r2SCAN predicts that triclinic CaGe2O5 (+3% strain applied along the [010] axis) has a theoretical smallest direct gap of 2.951 eV. PBE0@PBE gives MgCdZn2O4 (P3m1, No. 156) (under biaxial strain of +2.25% in the (11-20) plane) a theoretical smallest direct gap of 2.654 eV. B3LYP gives NaNbO3 (R3m, No. 160) a theoretical smallest direct gap of 5.127 eV. Measurements on NaNbO3 (Pbcm) find a smallest direct gap of 4.45 eV (295 K, spectroscopic ellipsometry). HSE06@PBE gives LiH (Fm-3m) (+2% uniaxial strain along [111], other dimensions held) a theoretical smallest direct gap of 3.994 eV. GW (G₀W₀@PBE) predicts that In3GaSe4 (P3m1) has a theoretical smallest direct gap of 0.851 eV. HSE06@PBE predicts that BP (P-6m2, No. 187) (under biaxial strain of +2% in the (0001) plane) has a theoretical smallest direct gap of 1.321 eV. In experiments on BP (F-43m), the smallest direct gap is 4.25 eV (film, photo- and electroreflectance). PBEsol gives HfZrSe4 (Pc) (-1% biaxial strain in the (010) plane) a theoretical smallest direct gap of 0.813 eV. HSE06@PBE predicts that SnGeSi2O8 (Pm, No. 6) has a theoretical smallest direct gap of 3.926 eV.